{"compound": "SnBiTe3", "space_group": "P21/m", "method": "r²SCAN+rVV10", "calculated density [g/cm³]": 7.078, "average nearest-neighbor distance [Å]": 3.019, "lattice parameter a [Å]": 7.525, "b-axis lattice constant [Å]": 4.329, "lattice parameter c [Å]": 10.61, "lattice parameter β (conventional cell) [deg]": 105.3}
{"compound": "C₆H₅N₃OS", "space_group": "P2₁, monoclinic", "system": "at 6 GPa", "method": "HSE06+D3(BJ)", "remark": "doubtful", "CBM effective mass [m0]": 6.28}
{"compound": "PrCoC2", "space_group": "Cc", "method": "rMS-RPBEl", "net magnetization [μB per atom]": 0.5}
{"compound": "Ti₅Ru₆", "space_group": "Immm, orthorhombic", "system": "biaxially strained by +1% in the (100) plane", "method": "PET-OMAD-S (machine-learned potential)", "ΔE vs. the undeformed cell [meV per atom]": 2.323, "mean biaxial stress (tension positive) [GPa]": 2.552}
{"compound": "In6TeSe2S3", "space_group": "P3m1", "method": "r²SCAN+D4", "cell volume per atom [A^3/atom]": 29}
{"compound": "chromium monoarsenide", "space_group": "I4₁md, tetragonal", "method": "WC", "net magnetization [μB per atom]": 1.5, "experiment": "CrAs (zincblende, F-43m): saturation moment per atom 1.5 μB (film, 300 K, epitaxial on GaAs(001), field in plane, SQUID magnetometry)"}
{"compound": "NiPtBi₃", "space_group": "P2₁/m, monoclinic", "method": "v2-sregTM", "near-Fermi-level density of states (DOS, window half-width ≈ 0.2 eV) [states/eV per atom]": 0.512}
{"compound": "CuFeBi", "space_group": "P4/nmm, tetragonal", "system": "uniaxial [001] strain of +1.6%", "method": "vdW-DF-C09", "calculated energy gap [eV]": 0.0}
{"compound": "MgLa₂GeO₆", "space_group": "R3̄, rhombohedral", "system": "-3% biaxial strain in (0001), no Poisson relaxation", "method": "mBJ", "remark": "doubtful", "mh* (harmonic average over directions) [m0]": 1.905}
{"compound": "Ba₂CN₂Cl₂", "space_group": "C2/m, monoclinic", "method": "DFT (PBEsol)", "remark": "without LO-TO splitting", "highest-frequency Γ mode without LO–TO splitting [cm⁻¹]": 2018}
{"compound": "Y₂CoFeCSi₂", "space_group": "Cm, monoclinic", "method": "PET-OMat-S (machine-learned potential)", "ΔEf [eV atom⁻¹]": -0.7}
{"compound": "ordered Cs₀.₅Rb₀.₅NaSe₀.₅S₀.₅", "space_group": "Pm, monoclinic", "method": "hybrid DFT (HSE06)", "calculated energy gap [eV]": 3.1}
{"compound": "KSbTe₂", "space_group": "R3m, rhombohedral", "method": "DFT (r2SCAN)", "c13 [GPa]": 17.53, "c33 [GPa]": 49.14, "c44 [GPa]": 16.09, "Poisson's ratio (Hill)": 0.265, "longitudinal sound velocity vl (polycrystalline) [km/s]": 3.228, "transverse sound velocity vt of the polycrystalline aggregate [km/s]": 1.826}
{"compound": "Fe", "space_group": "Fm-3m", "system": "+0.5% uniaxial strain along [111]", "method": "DFT (PBEsol)", "cell volume per atom [A^3/atom]": 10, "experiment": "unstrained Fe (Fm-3m): volume 11.58 Å³/atom (diffraction)"}
{"compound": "Ca₂RhZnO₆", "space_group": "C2/m, monoclinic", "system": "at 5 GPa", "method": "hybrid DFT (HSE06)", "calculated energy gap [eV]": 0.8}
{"compound": "Mn4Fe2Pd2CoNi3", "space_group": "I4mm", "method": "DFT (r2SCAN)", "near-Fermi-level density of states (DOS, window half-width ≈ 0.4 eV) [states/eV per atom]": 0.451, "spin polarisation near the Fermi level [%]": -42.05, "maximum spin magnetic moment on a single atom [μB]": 3.872}
{"compound": "FePt₃Mg₂", "space_group": "P4/mmm, tetragonal", "method": "DFT (r2SCAN)", "net magnetization [μB per atom]": 0.6}
{"compound": "Pb4SnSe3Te2", "space_group": "R-3m", "method": "DFT (r2SCAN)", "remark": "doubtful", "CBM effective mass [m0]": 0.15}
{"compound": "TiTa2Mo", "space_group": "Fm-3m", "method": "LAK", "near-Fermi-level density of states (DOS, window half-width ≈ 0.2 eV) [states/eV per atom]": 1.421, "Fermi-surface average of vF [10⁵ m/s]": 4.323, "relative energy vs. the Immm polymorph [meV per atom]": 25.41}
{"compound": "V₆CoPd", "space_group": "Pm3̄, cubic", "method": "OFR2", "calculated energy gap [eV]": 0.0}
{"compound": "Hf₆Zn₄InPb", "space_group": "I4/mmm, tetragonal", "system": "biaxially strained by +1% in the (001) plane", "method": "hybrid DFT (HSE06)", "near-Fermi-level density of states (DOS, window half-width ≈ 0.4 eV) [states/eV per atom]": 0.561, "ΔE vs. the undeformed cell [meV per atom]": 1.802, "mean biaxial stress (tension positive) [GPa]": 1.479}
{"compound": "As4Te2S", "space_group": "R-3m", "method": "r²SCAN+D3(BJ)", "cell volume per atom [A^3/atom]": 25}
{"compound": "C₈H₁₂N₄", "space_group": "P1̄, triclinic", "system": "uniaxial [001] strain of -2.4%", "method": "rVV10", "CBM effective mass [m0]": 3.15}
{"compound": "YCo3Ni2", "space_group": "P6/mmm", "system": "spins parallel", "method": "LDA+SOC", "net magnetization [μB per atom]": 0.7}
{"compound": "Ta₂Mo₄C₃", "space_group": "C2/m, monoclinic", "system": "C2/m atomic arrangement with 44% mixed pairs", "method": "DFT (PBEsol)", "ΔEf [eV atom⁻¹]": -0.3}
{"compound": "In₄NP₂Sb", "space_group": "P3m1, trigonal", "method": "AM05", "near-Fermi-level density of states (DOS, window half-width ≈ 0.2 eV) [states/eV per atom]": 0.126}
{"compound": "Cr₃Co", "space_group": "Pm3̄n, cubic", "system": "+1.6% [001] uniaxial strain, lateral dimensions fixed", "method": "PBEsol+DMFT", "maximum PM-phase persistent d-shell moment [μB]": 0.380, "largest instantaneous d-shell magnetic moment [μB]": 2.016, "quasiparticle mass enhancement": 1.494}
{"compound": "HfZr2Se6", "space_group": "P-31c", "method": "HSE06+D3(BJ)", "calculated energy gap [eV]": 1.0}
{"compound": "MnS₆F₂", "space_group": "C2/m, monoclinic", "system": "-3.6% biaxial strain in (010), no Poisson relaxation", "method": "r²SCAN+rVV10", "maximum spin magnetic moment on a single atom [μB]": 4.521, "ΔE vs. the undeformed cell [meV per atom]": 19.16, "mean biaxial stress (tension positive) [GPa]": -4.805}
{"compound": "Au7Ni2", "space_group": "P-31m", "method": "DFT-LDA", "remark": "doubtful: the average over energy may be far from the value at the Fermi level itself, and can even change the other way", "near-Fermi-level density of states (DOS, window half-width ≈ 0.2 eV) [states/eV per atom]": 0.613}
{"compound": "ordered Al₀.₅Ga₀.₅N", "space_group": "P3m1, trigonal", "system": "uniaxial [112̄0] strain of +2.4%", "method": "MACE-MPA-0+D3(BJ) (machine-learned potential)", "cell volume per atom [A^3/atom]": 11}
{"compound": "Nb₅Te₂", "space_group": "I4/mmm, tetragonal", "method": "vdW-DF3-opt1", "near-Fermi-level density of states (DOS, window half-width ≈ 0.2 eV) [states/eV per atom]": 0.923}